Computed values

crystal; symmetry; system; theory; remark; result; observed
ordered Mg0.2Cd0.4Hg0.4Te; #8; substitutional Au on the Hg site (site 1 of 2), substitution level 1/6; MS-PBEl; doubtful: it includes the strain energy of another functional's geometry; ΔE_sub 0.80 eV; -
Sc2CS; #166; neutral C vacancy, 28-atom host supercell, chemical potentials taken from the elemental phases; DFT-LDA; doubtful: it includes the strain energy of another functional's geometry; defect formation enthalpy ΔHf 0.91 eV; -
HfTi2Ni2Si3; #6; -; HISS; -; electronic DOS in a window of about ±0.4 eV centered on the Fermi energy 0.466 states/eV per atom; -
In3LaY2Ga3; Amm2; -; PET-OMAD-S (machine-learned potential); -; "Hill-averaged shear modulus GH 32.53 GPa; VRH Young's modulus 83.48 GPa; highest Γ-point phonon frequency of the simulation cell 245.0 cm^-1; mixing enthalpy with respect to P-62m InYGa and P-62m InLaGa 9.182 meV/atom; Poisson's ratio (Voigt–Reuss–Hill average) 0.283; longitudinal wave velocity of the polycrystalline aggregate 3.925 km s⁻¹"; -
VCo3Ni3; #176; -; DFT-LDA; -; net magnetization 0.73 μ_B/atom; -
Mg3IrAu2(110) surface; #123; 6.6 Å thick layer; optB86b-vdW; -; workfunction 4.33 eV; -
Cu2ZnIn2S5; #1; substitutional Si on the In site (site 1 of 2), substitution level 1/8; r²SCAN+D3(BJ)-ATM+SOC; -; ΔE_sub 1.51 eV; -
ordered In0.25Ga0.75As0.75Sb0.25; #160; neutral Sb vacancy, cell size N_atoms = 32; r2SCAN meta-GGA; -; electronic DOS in a window of about ±0.4 eV centered on the Fermi energy 0.117 states/eV per atom; -
In5Ga2Sb7; #119; substitutional Si on the Sb site (site 3 of 4), substitution level 1/14; DFT (PBEsol); -; theoretical E_gap (HOMO-LUMO) 0.000 eV; -
VPd2Zn(110) surface; #123; 3.9 Å thick layer; HSE06 hybrid DFT; -; workfunction 4.46 eV; -
alpha-CV2(110) surface; -; 7.1 Å thick layer; HSEsol; -; electronic DOS in a window of about ±0.2 eV centered on the Fermi energy 0.317 states/eV per atom; -
zinc-blende HgSe; F-43m; Ni substituting for Hg, 1 in 16; r2SCAN meta-GGA; -; theoretical E_gap (HOMO-LUMO) 0.000 eV; -
TiAu4; #12; substitutional Ga on the Au site, substitution level 1/24; SevenNet-0 (machine-learned potential); -; ΔE_sub -0.16 eV; -
ordered Ta0.75Nb0.25W; #47; substitutional Ti on the Nb site, substitution level 1/4; r²SCAN+rVV10; -; electronic DOS in a window of about ±0.4 eV centered on the Fermi energy 0.773 states/eV per atom; -
MnPt12In3; #123; substitutional Mg on the In site (site 1 of 2), substitution level 1/6; DFT (PBEsol); -; ΔE_sub -0.79 eV; -
In2Ga3AlP6; #6; substitutional Pb on the Ga site (site 2 of 3), substitution level 1/6; PBEsol+D3(BJ); doubtful; "cell spin magnetic moment 0.192 Bohr magnetons; maximum spin magnetic moment on a single atom 0.027 Bohr magnetons"; -
Mg3BN3; P4/mmm; (110) surface, 8.7 Å film; HSE06 hybrid DFT; -; theoretical band gap 1.63 eV; -
Zr4MnRh3; P4/mmm; -; MACE-MPA-0 (machine-learned potential); -; formation energy -0.62 eV/atom; -
Y5Bi4Se(110) surface; #87; 20.6 Å thick layer; HSE06 hybrid DFT; doubtful: it includes the strain energy of another functional's geometry; surface energy 0.81 J m-2; -
Pd3Au7; #12; -; OFR2; -; formation energy -0.09 eV/atom; -
CuMoO4-III; -; substitutional Al on the Cu site, substitution level 1/4; r2SCAN meta-GGA; not the ground state; "a-axis lattice constant 4.624 angstrom; cell length b 4.872 angstrom; c-axis lattice parameter 5.737 angstrom; mean dopant-site bond length (CN = 4) 1.897 angstrom; volume change per atom -3.707 %"; -
Sc6As2PSb3; #12; -; HSE06 hybrid DFT; -; formation energy -1.37 eV/atom; -
YCuZn; P-62m; (10-10) surface, 12.2 Å film; HSE06 hybrid DFT; doubtful; electronic DOS in a window of about ±0.2 eV centered on the Fermi energy 0.739 states/eV per atom; -
Nb6Ru7; #166; -; HISS; -; electronic DOS in a window of about ±0.4 eV centered on the Fermi energy 0.908 states/eV per atom; -
Lu2MoO6(101) surface; #121; 7.7 Å thick layer; WC; -; valence band maximum below the vacuum level 6.40 eV; -
Pd6CuIn5; #12; neutral Pd vacancy (next to 2 Cu, 6 In and 6 Pd), cell size N_atoms = 24; r²SCAN+SOC; -; electronic DOS in a window of about ±0.4 eV centered on the Fermi energy 0.357 states/eV per atom; -
TaSnS4; C2/m; -; rVV10; -; electronic DOS in a window of about ±0.4 eV centered on the Fermi energy 0.327 states/eV per atom; -
GeS2; #122; substitutional Cu on the Ge site, substitution level 1/10; DFT (PBEsol); -; ΔE_sub 2.84 eV; -
Sr6SiSn2(10-10) surface; #189; 14.9 Å thick layer; r2SCAN meta-GGA; -; "nearest-neighbor distance averaged over all atoms 3.316 angstrom; slab thickness d between the centres of the outermost atoms 14.38 angstrom; minimum interatomic distance 3.160 angstrom"; -
KCd4As3; #166; -; r2SCAN meta-GGA; -; "a-axis lattice constant 4.500 angstrom; c-axis lattice parameter 36.17 angstrom"; a = 4.471, c = 35.91 Å (200 K, diffraction)
CrRh2; #139; -; PET-OMat-S (machine-learned potential); without LO-TO splitting; ω_max(Γ) 288 cm^-1; -
Rh2NiSn; #225; substitutional Pd on the Rh site, substitution level 1/16; r2SCAN meta-GGA; doubtful: the cells may be in different spin or electronic states, so their differences needn't come from the stated change; "electronic DOS in a window of about ±0.4 eV centered on the Fermi energy 0.748 states/eV per atom; cell spin magnetic moment 9.458 Bohr magnetons; maximum spin magnetic moment on a single atom 0.960 Bohr magnetons"; -